Simulation summary

hexagonal Cu2Si (P-62m) by MACE-MPA-0 (machine-learned potential) => bulk modulus K 123 GPa
orthorhombic MoZrTe4 (Pmmn) by rVV10 => bulk modulus K 37 GPa
tetragonal GaAlAg2S4 (I-4) by DFT (PBEsol) => bulk modulus K 74 GPa
CaHgIn2F10 (P-1) by DFT (PBEsol) => bulk modulus K 28 GPa
ilmenite TiSnO3 by DFT (PBEsol) => bulk modulus K 38 GPa; vs experimental value: bulk modulus = 23 GPa (synchrotron powder diffraction in a diamond anvil cell to 19 GPa)
monoclinic PtPdNa4Se4 (Cm) by DFT (PBEsol) => bulk modulus K 35 GPa
NbVO5 (P21/m) by CHGNet 0.3.0+D3(BJ) (machine-learned potential) => bulk modulus K 62 GPa
MgZn7Si4 (P-43m) by PET-OMat-S (machine-learned potential) => bulk modulus K 63 GPa
orthorhombic V2CSi (Pmn2_1) by DFT (PBEsol) => bulk modulus K 184 GPa
monoclinic La4Se5S (Pm) by DFT (PBEsol) => bulk modulus K 59 GPa
monoclinic K5YBa2S6 (C2/m) by DFT (r2SCAN) => bulk modulus K 18 GPa
ZnPtAl5 (P4/mmm) by DFT (PBEsol) => bulk modulus K 98 GPa